DFT results

When an interstitial He atom in Y6Pt7Ag [R-3] is calculated with MS2 (remark: in a cell of 14 atoms), the interstitial helium binding energy is -2.04 eV and the ΔV_rel(He_i) is 7.7 Å³.

We ran band alignment (HSE06, as a correction to r2SCAN+rVV10) on SnTeO4F2(001) [P-42_1m] (against: GaN) and found that its ΔEc relative to GaN (HSE06) is -3.92 eV, its valence-band discontinuity ΔEv seen by holes from GaN (HSE06 hybrid functional) is 4.05 eV and its lower of the HSE06 electron and hole injection barriers from GaN is -3.92 eV.

When Ta2O5 (Pmmm) is measured, the volume is 12.73 Å³/atom (diffraction). We ran r2SCAN on Ta2O5 [I4_1/amd] and found that its V/N is 13.8 Å^3/atom.

When Mo2PS2 [P6_3/mmc] is calculated with r2SCAN, the shear modulus μ is 34 GPa and the tensile modulus is 85 GPa.

When MgSeO3 [C2/c] is calculated with r2SCAN, the K0 is 48 GPa.

We ran r2SCAN on ordered Sn0.1Si0.9 [Cc] and found that its V/N is 21.4 Å^3/atom.

We ran r2SCAN on Sr2ScInO4F2(11-3) [P2_1/c] and found that its ionization energy is 5.76 eV.

We ran r2SCAN+rVV10 on Ni2Mn2Th5N9(110) [I4/mmm] and found that its electron work function is 3.69 eV.

When wolframite-type ScTaO4 [P2/c] is calculated with HSE06, the calculated minimum vertical gap between the valence and conduction bands is 5.83 eV.

We ran r2SCAN on the (110) surface of CeBiHf6Si8O32 [I-42m] (on: anion) and found that its adsorption energy of atomic hydrogen on a surface anion is -2.53 eV.

We ran r2SCAN on Mg4TiN4(101) [Cmcm] and found that its surface energy per unit area is 1.68 J/m².

When TaFeP [Pnma] is calculated with r2SCAN+rVV10, the shear modulus μ is 163 GPa and the tensile modulus is 412 GPa.

When In4AsP3 [P-43m] is calculated with r2SCAN+rVV10, the particle elongation (Gibbs–Wulff construction) is 1, the particle flatness (Wulff model) is 1, the surface area fraction of the dominant form on the equilibrium crystal shape is 95 %, the area-weighted mean surface energy from the Wulff construction is 0.81 J/m², the formation energy ΔEf for a 5 nm crystallite is -0.176 eV per atom and the sphericity of the Wulff shape is 0.92.

When Tl2TiO5 [Pnma] is calculated with HSE06+D3, the calculated band-gap energy is 2.04 eV.

We ran r2SCAN on YPd5Te [P4/mmm] and found that its V/N is 18.3 Å^3/atom.

We ran r2SCAN+rVV10 on Ca2NiO3Br [P4/nmm] and found that its exfoliation energy without dispersion correction is 3.4 meV Å⁻².

We ran r2SCAN on LiLa2CuO2Te2 [P-4m2] and found that its V/N is 20.9 Å^3/atom.

When LiSr4B3N6 [Im-3m] is calculated with PBEsol, with faces that a learned potential relaxed and DFT didn't, the nanoparticle formation energy ΔEf at a size of 5 nm, using slab models relaxed only with a machine-learned interatomic potential is -1.011 eV per atom.

We ran r2SCAN on TcN [Pm-3m] and found that its crystal density is 8.59 g/cm³, its cohesive energy is 5.63 eV per atom and its electronic DOS g(EF) is 0.694 per eV per atom.

When SrLa12Sn2TcO24 [P-1] is calculated with r2SCAN (remark: the magnetic order is undecided), the magnetic moment per atom is 0.07 μB/atom.

We ran PBEsol on Ag2Ti4O9 [P-3c1] and found that its shear modulus μ is 25 GPa and its tensile modulus is 72 GPa.

We ran r2SCAN+U on Fe2CrO4 [P4122] and found that its energy above the lowest-energy combination of other phases is 10 meV atom⁻¹.

We ran r2SCAN on Ag3TaTe4 [P-43m] and found that its K0 is 20 GPa.

When ilmenite-type ZnGeO3 [R-3] is calculated with r2SCAN+U, scaled to measurement, the Eem(Mn²⁺) from r²SCAN+U is 1.91 eV.